Computed values

| Compound | Symmetry | System | Method | Result | lab value |
|---|---|---|---|---|---|
| monoclinic Rb$_{3}$Na$_{2}$Lu$_{5}$O$_{10}$ | C2/m, No. 12 | - | HSE | theoretical smallest direct band-gap energy E$_{g}$,dir 5.04 eV | - |
| TaOI3 | C2/m | - | r2SCAN+D4 | theoretical electronic band gap 1.22 eV | - |
| rhombohedral Li$_{2}$GeTeO$_{6}$ | R3, No. 146 | - | r2SCAN+rVV10 | V/N 10.2 Å³ per atom | - |
| tetragonal Lu$_{4}$BC$_{5}$ | P4/mmm, No. 123 | - | r²SCAN | ρ$_{calc}$ 9.82 g/cc; energy relative to competing phases 72 meV/atom; cohesive energy (E$_{coh}$) 6.66 eV atom⁻¹; D(E$_{F}$) 0.23 per eV per atom | - |
| monoclinic NaTl$_{2}$LuF$_{6}$ | C2/m, No. 12 | gap: HSE06, wavelength: 589, thickness: 500 | an independent-particle absorption spectrum (r2SCAN, shifted to HSE06's gap) | theoretical optical absorption edge minus bandgap 0.02 eV; polarization anisotropy of the absorption onset 0.15 eV; absorption coefficient at 589 nm 0.00 per μm; maximum theoretical power conversion efficiency (PCE) of a solar absorber layer 500 nm thick 0.0 %; index of refraction at 589 nm 1.74; birefringence (λ = 589 nm) 0.002 | - |
| monoclinic NaP | P2$_{1}$/c, No. 14 | - | GGA-PBE | ρ$_{calc}$ 2.11 g/cc; energy relative to competing phases -18 meV/atom; cohesive energy (E$_{coh}$) 2.69 eV atom⁻¹ | - |
| orthorhombic Ti$_{4}$Co$_{5}$Si$_{2}$As$_{2}$ | Cmm2, No. 35 | - | r²SCAN | V/N 13.5 Å³ per atom | - |
| orthorhombic SrPt$_{2}$Ge | Cmcm, No. 63 | - | GGA-PBE | E$_{form}$ -0.69 eV atom⁻¹ | - |
| MgSiF6 | Fm-3m | - | PBE0 | net spin moment 0.00 μB/atom | - |
| rhombohedral ZnPtF$_{6}$ | R$\bar{3}$, No. 148 | - | GGA-PBE | ρ$_{calc}$ 5.83 g/cc; energy relative to competing phases -77 meV/atom; cohesive energy (E$_{coh}$) 3.42 eV atom⁻¹ | density 6.31 g/cm³ (LiSbF6 type, powder) |
| Pb2NiMoO6 | Fm-3m | - | r2SCAN+rVV10 | ρ$_{calc}$ 9.01 g/cc; energy relative to competing phases 50 meV/atom; cohesive energy (E$_{coh}$) 5.07 eV atom⁻¹ | - |
| tetragonal Ta$_{9}$Os$_{9}$Rh$_{2}$ | I4/m, No. 87 | - | GGA-PBE | V/N 16.1 Å³ per atom | - |
| rhombohedral Li$_{2}$ZnV$_{3}$O$_{8}$ | R3, No. 146 | - | r2SCAN+U | ρ$_{calc}$ 4.24 g/cc; energy relative to competing phases 31 meV/atom | - |
| orthorhombic CoPd$_{3}$ | Pnma, No. 62 | - | r²SCAN | E$_{form}$ 0.02 eV atom⁻¹ | - |
| monoclinic Ca$_{2}$NiMnO$_{6}$ | P2$_{1}$/c, No. 14 | - | GGA-PBE | ρ$_{calc}$ 4.59 g/cc; energy relative to competing phases 65 meV/atom; cohesive energy (E$_{coh}$) 5.05 eV atom⁻¹ | - |
| cubic BaLaAuSn | F$\bar{4}$3m, No. 216 | - | GGA-PBE | net spin moment 0.00 μB/atom | - |
| K4HgAs2 | R-3m | - | GGA-PBE | net spin moment 0.00 μB/atom | - |
| LuCo3B2 | P6/mmm | - | GGA-PBE | theoretical electronic band gap 0.00 eV | band gap 0 eV (a metal, no gap) |
| tetragonal YZnSi | I$\bar{4}$m2, No. 119 | spin-restricted | r²SCAN | rigidity modulus 66 GPa; E-modulus 160 GPa | - |
| orthorhombic YNiGe$_{2}$ | Cmcm, No. 63 | - | r²SCAN | V/N 17.6 Å³ per atom | - |
| monoclinic ThMn$_{12}$B$_{6}$ | C2/m, No. 12 | - | r²SCAN | V/N 11.3 Å³ per atom | - |
| HSF | P21 | - | r²SCAN | net spin moment 0.00 μB/atom | - |
| tetragonal CsAgCoF$_{6}$ | P4$_{1}$, No. 76 | - | r²SCAN | maximum on-site magnetic moment 2.98 μ_B; magnetic polarization J 0.00 T; energy gain of the FM state over the most stable alternative spin configuration -32 meV per magnetic atom | - |
| rock-salt ThN | Fm-3m | - | r2SCANh | theoretical electronic band gap 0.00 eV | - |
| tetragonal Bi$_{3}$O$_{4}$Cl | P4/mmm, No. 123 | - | GGA-PBE | V/N 18.1 Å³ per atom | Bi3O4Cl (C2/c): volume 18.66 Å³/atom (293 K, diffraction) |
| orthorhombic KCuScSe$_{3}$ | Cmcm, No. 63 | - | r2SCAN+rVV10 | E$_{form}$ -1.29 eV atom⁻¹ | - |
| rhombohedral GdNi$_{3}$ | R$\bar{3}$m, No. 166 | - | GGA-PBE | ρ$_{calc}$ 9.44 g/cc; energy relative to competing phases -6 meV/atom; cohesive energy (E$_{coh}$) 4.87 eV atom⁻¹; D(E$_{F}$) 1.12 per eV per atom | - |
| monoclinic CoFe$_{3}$O$_{6}$ | Cm, No. 8 | - | HSE | net spin moment 0.00 μB/atom | - |
| monoclinic LaCO | C2/m, No. 12 | - | vdW-DF3-opt2 | V/N 17.0 Å³ per atom | - |
| tetragonal BaHg$_{2}$P$_{2}$ | I4$_{1}$/amd, No. 141 | - | r²SCAN | rigidity modulus 13 GPa; E-modulus 35 GPa | - |
| hexagonal Eu$_{2}$IF$_{3}$ | P6$_{3}$/mmc, No. 194 | - | r2SCAN+rVV10 | maximum on-site magnetic moment 6.74 μ_B; magnetic polarization J 1.40 T; energy gain of the FM state over the most stable alternative spin configuration 1 meV per magnetic atom | - |
| monoclinic BiMnO$_{3}$ | P2$_{1}$/c, No. 14 | - | r2SCAN+U | theoretical electronic band gap 0.23 eV | BiMnO3 (monoclinic distorted perovskite, C2/c): band gap 0.9 eV (powder, soft X-ray emission and absorption) |